1. (1 0 $\bar{2}$)-oriented In$_{6}$Te$_{7}$ surface [#11]: r2SCAN+rVV10 surface energy 0.3 J/m2
2. (10$\bar{1}$3)-oriented Ru$_{3}$V$_{2}$Mg surface [#164]: DFT (r2SCAN) work function 4.4 eV
3. Zr4GaN2 [Cmcm], (130) surface: the study of adsorption in HSE06+D4 (starting from r2SCAN's structures) adsorption energy of O by HSE06+D4 -3.21 eV
4. (1 0 1)-oriented In$_{15}$Cd$_{8}$RhGe$_{8}$As$_{32}$ surface [#1]: r2SCAN+rVV10 surface energy 0.7 J/m2
5. GeSeS [#24], temperature: 300, carriers: holes, doping: 19: r2SCAN's bands with HSE06's correction to the gap (with spin-orbit coupling) calculated band gap with spin-orbit coupling 2.68 eV
6. CuNbHf [#129], interstitial nitrogen atom: DFT (r2SCAN) binding energy of one added N atom 2.80 eV, volume that one added N atom takes up 7.8 Å³, change of the cell's net moment with one N atom added 0.00 μB
7. RbK3(TeO3)2 [P-3, No. 147]: r2SCAN+rVV10 volume 20 Å³/atom
8. RhAgS$_{2}$ [#160]: r2SCAN+D4 volume 18 Å³/atom
9. InMnCu$_{2}$ [#225]: DFT (r2SCAN) density 8.39 g/cm³, energy above competing phases 25 meV/atom, cohesive energy 3.41 eV/atom, states at Fermi level 0.34 per eV per atom [expt.: density = 8.24 g/cm³ (Heusler)]
10. Rb8Ta6O19 [I4/m]: DFT (r2SCAN) density 5.38 g/cm³, energy above competing phases -11 meV/atom, cohesive energy 6.02 eV/atom
11. MoHf$_{15}$Zn$_{16}$O$_{48}$ [#1]: DFT (r2SCAN) (remark: the magnetic order is undecided) magnetic moment 0.0 μB/atom
12. AlKSe$_{2}$ [#140]: DFT (r2SCAN) bulk modulus 28 GPa
13. Al$_{2}$CdBr$_{8}$ [#7]: r2SCAN+rVV10 volume 31 Å³/atom
14. Tl2ZnGeTe4 [I-42m]: hybrid DFT (HSE06) calculated band gap 0.7 eV
15. Mo$_{16}$Y$_{15}$PrO$_{48}$ [#8]: r2SCAN+U volume 12 Å³/atom
16. Ir2 Pr1 Sb2 [P4/nmm], neutral point defect V_Pr: DFT (r2SCAN) (remark: 4f moments left out) change of the net moment by a vacancy 0.00 μB
17. Cd$_{4}$MgTe$_{5}$ [#119]: r2SCAN+rVV10 density 5.37 g/cm³, energy above competing phases 1 meV/atom, cohesive energy 2.58 eV/atom
18. Ba$_{3}$GeO$_{5}$ [#140]: r2SCANh volume 17 Å³/atom
19. Ti$_{2}$RaO$_{5}$ [#62]: hybrid DFT (HSE06) complexity factor of the electrons in HSE06 1.6, electron mass in HSE06, in the lightest direction 1.25 mₑ, electron mass in HSE06, in the heaviest direction 19.45 mₑ, least vertical distance from the electrons' band to the next, near its edge, in HSE06 0.00 eV, assured complexity factor of the electrons in HSE06 1.6, assured density-of-states mass of the electrons in HSE06 2.92 mₑ
20. Mn2FeGe3 [Cmmm], interstitial Ne: DFT (r2SCAN) binding energy of one added Ne atom -1.86 eV, volume that one added Ne atom takes up 6.5 Å³, change of the cell's net moment with one Ne atom added 0.75 μB
21. HgMg$_{2}$Se$_{3}$ [#9]: r2SCAN+rVV10 density 4.99 g/cm³, energy above competing phases 33 meV/atom, cohesive energy 3.11 eV/atom
22. Bi2GeTe4 [R-3m]: hybrid DFT (HSE06) calculated band gap 1.0 eV [expt.: band gap = 0.19 eV (trigonal)]
23. Tb2Zn2Ga3 [Cmcm]: DFT (r2SCAN) volume 19 Å³/atom
24. BaAl2O4 [P6322]: DD-RSH-CAM with spin-orbit coupling calculated excess of the least direct gap over the band gap by DD-RSH-CAM 0.15 eV
25. CuNi$_{2}$Si$_{4}$ [#166]: DFT (r2SCAN) formation energy -0.3 eV/atom
26. (10$\bar{1}$4)-oriented SrBaO$_{2}$ surface [#166]: G0W0 from r2SCAN, with the vacuum from r2SCAN electron affinity by G0W0 at the most stable face 0.19 eV, ionisation energy by G0W0 at the most stable face 4.79 eV
27. Bi2SiO5 [Cmc21]: DFT (r2SCAN) bulk modulus 75 GPa [expt.: Bi2SiO5 (monoclinic ferroelectric, Cc): bulk modulus = 69 GPa (300 K, high-pressure synchrotron powder XRD)]
28. Cd$_{2}$Hg$_{2}$MgTe$_{5}$ [#119], interstitial bromine atom: r2SCAN+rVV10, against HSE06's band edges defect's donor level, below the conduction-band bottom 0.41 eV, defect's acceptor level, above the valence-band top 0.64 eV, defect's deepest level, from the nearer band edge 0.41 eV
29. AlGa$_{2}$Fe$_{3}$Si$_{3}$ [#63], no spin: DFT (r2SCAN) formation energy -0.2 eV/atom
30. Ga$_{2}$Se$_{3}$ [#169]: DD-RSH-CAM with spin-orbit coupling calculated excess of the least direct gap over the band gap by DD-RSH-CAM 0.00 eV
31. AuGa2 [Fm-3m]: DFT (r2SCAN) density 9.85 g/cm³, energy above competing phases -79 meV/atom, cohesive energy 3.26 eV/atom, states at Fermi level 0.28 per eV per atom
32. ZnLiNaTe$_{2}$ [#156]: r2SCAN+rVV10 magnetic moment 0.0 μB/atom